First-principles data

| crystal | space group | case | lab value | theory | remark | result |
|---|---|---|---|---|---|---|
| Bi2GeTe4 | R3m | - | - | the study of doping limits (r2SCAN+rVV10, against HSE06's band edges) | - | n-type doping limit below the conduction-band bottom 0.61 eV; p-type doping limit above the valence-band top 0.06 eV |
| hexagonal InGaO3 | - | - | - | HSE06+D3 | - | net moment 0.00 μB/atom |
| CdC4N2H4Cl2 | C2/m | - | - | the RPA on parting layers (on PBEsol's orbitals, with r2SCAN+rVV10's spacing and relaxation) | - | exfoliation energy by the RPA 16.7 meV/Å² |
| MgAgAs-type ScAuSn | - | - | - | HSE06 | - | energy of formation -0.83 eV/atom |
| BeTe | F-43m | no spin | BeTe (F-43m): density 5.09 g/cm³, cohesive energy 661 kJ/mol (heats of formation) | r2SCAN+rVV10 | - | density 5.06 g/cm³; cohesive energy 3.66 eV/atom |
| Y3ReC3 | Cmcm | - | - | r2SCAN | the magnetic order is undecided | largest atomic moment 0.04 μB; magnetisation 0.05 T; size of the spin polarisation at Fermi level 2 % |
| Nd2Mn4Ir13 | R3m | (01-12) facet | - | r2SCAN | - | surface energy 2.02 J/m2 |
| HgZn4TeSe4 | Imm2 | - | - | r2SCAN | - | bulk modulus 58 GPa |
| NaSi2N3 | Cmc21 | - | - | r2SCAN | - | depth of the self-trapped electron's level 2.42 eV; electron self-trapping energy 0.26 eV; self-trapping energy of an electron on a metal or metalloid 0.00 eV |
| Hf2TiO6 | Pbcn | neutral missing O atom (v_O), μ_O at the O-rich limit | - | r2SCAN | - | defect formation energy 6.28 eV |
| CdGa4Sb4S | R3m | - | - | r2SCAN | - | theoretical band gap 0.38 eV |
| Mn3Al2Ge | Cmmm | - | - | r2SCAN | - | mean energy of a set of vacancies 0.88 eV |
| Lu2MnCo2 | Immm | (011) facet | - | r2SCAN | - | surface energy 1.64 J/m2 |
| In4As3Se | Pm-3m | (110) facet | - | r2SCAN+rVV10 | - | work function 4.52 eV |
| ZnInGeAs3 | Cm | (11-1) facet | - | r2SCAN+rVV10 | - | surface energy 0.82 J/m2 |
| NdGaTe2 | Pmc21 | - | - | r2SCAN+rVV10 | - | volume 29.9 Å³/atom |
| MgTi2N3 | Pnma | - | - | r2SCAN | - | volume 9.5 Å³/atom |
| TmMgGa | P-62m | - | - | r2SCAN | - | shear modulus 57 GPa; Young's modulus 134 GPa |
| Ni2SiO4 | Fd-3m | - | highest zone-centre phonon 849 cm⁻¹ (spinel, Raman) | harmonic phonons (r2SCAN+U, with PBEsol+U's Born charges) | - | lowest optical phonon at Γ (negative if imaginary) by r2SCAN+U 168 cm⁻¹; highest phonon at Γ without the LO shift by r2SCAN+U 838 cm⁻¹; lowest phonon among the waves that double the cell (negative if imaginary) by r2SCAN+U 141 cm⁻¹; most imaginary phonon (negative, or 0 if there is none) by r2SCAN+U 0 cm⁻¹; top of the phonon spectrum by r2SCAN+U 944 cm⁻¹; mean phonon frequency by r2SCAN+U 440 cm⁻¹ |
| Mg3In2S6 | R3 | - | - | r2SCAN+rVV10 | - | shear modulus 17 GPa; Young's modulus 44 GPa |
| AlB2-type ZrB2 | P6/mmm | (11-20) surface | ZrB2 (P6/mmm): work function 3.7 eV (probably effective work function, thermionic emission) | LDA | - | work function 4.25 eV |
| Rb2MgV2O7 | P-421m | - | - | r2SCAN+U | - | theoretical band gap 4.12 eV |
| Er3GeN2 | P63/mmc | - | - | HSE06 | 4f levels left out | theoretical band gap 0.00 eV |
| Au2InAlO4 | P-3m1 | (10-11) facet | - | r2SCAN | - | surface energy 0.88 J/m2 |
| Sm2Cu5Al5 | Pmmm | - | - | r2SCAN | 33% if the elements aren't told apart | share of the equilibrium shape on its main form of face 23 % |
| KCu2NbSe4 | Ama2 | - | - | HSE06 | - | theoretical band gap 2.22 eV |
| LaPt6Ga4 | P-6m2 | - | - | r2SCAN | - | density 14.32 g/cm³; energy above competing phases -6 meV/atom; cohesive energy 5.36 eV/atom; states at Fermi level 0.46 per eV per atom |
| CdZn4Te4S | Imm2 | interstitial Li (Li_i) | - | r2SCAN | - | volume that one added Li atom takes up 19.4 Å³; change of the cell's net moment with one Li atom added 0.00 μB |
| ZrBe | Pm-3m | - | - | r2SCAN | - | density 5.26 g/cm³; cohesive energy 4.87 eV/atom; states at Fermi level 0.152 per eV per atom |
| InGaTe3 | Cc | (010) facet, sites: 1 | - | RPA, on RPBE's structures | relaxed again to a volume 10% larger than its try's | adsorption energy of CO in the RPA -0.21 eV |
| CaBeSe2 | I-42d | - | - | HSE06 | - | volume 22.1 Å³/atom |
| Ba6NiCu | P-31c | - | - | r2SCAN | - | largest atomic moment 0.17 μB; magnetisation 0.01 T; size of the spin polarisation at Fermi level 1 % |